KNi₂In₉ (space group P6/mmm), wavelength: 633, thickness: 10 | PBEsol | least plasma energy over polarisations: 3.56 eV | ratio of the second-greatest to the greatest of the three principal plasma energies: 0.75 | reflectance at 633 nm: 70 % | plasmonic quality −ε1/ε2 at 633 nm: 0.63 | lightness L*: 86 | redness a*: 1
TmAu₃ (space group Pmmn) | r2SCAN | volume: 19.1 Å³/atom; vs lab value: volume = 18.83 Å³/atom (diffraction)
MgAl₂SnAs₄ (space group I4̄) | r2SCAN | density: 4.12 g/cm³ | energy above competing phases: 12 meV/atom | cohesive energy: 3.46 eV/atom
Li₂CaSnS₄ (space group I4̄2m) | r2SCAN | energy above competing phases: 40 meV/atom
K₃SbS₄ (space group I4̄3m) | r2SCAN+rVV10, harmonic | lowest optical phonon at Γ (negative if imaginary) by r2SCAN: 70 cm⁻¹ | highest phonon at Γ without the LO shift by r2SCAN: 357 cm⁻¹ | lowest phonon among the waves that double the cell (negative if imaginary) by r2SCAN: -39 cm⁻¹ | most imaginary phonon (negative, or 0 if there is none) by r2SCAN: -39 cm⁻¹ | top of the phonon spectrum by r2SCAN: 378 cm⁻¹; vs lab value: K3SbS4 (Cmc21): highest zone-centre phonon = 390 cm⁻¹ (powder, Raman)
Hg₂ZnBr₆ (space group C222) | r2SCAN+rVV10 | net magnetic moment: 0.00 μB/atom
Li2CaMgCl6 (space group R3) | r2SCAN | net magnetic moment: 0.00 μB/atom
CsAlSiO₄ (space group F4̄3m) | r2SCAN | calculated least direct gap: 5.48 eV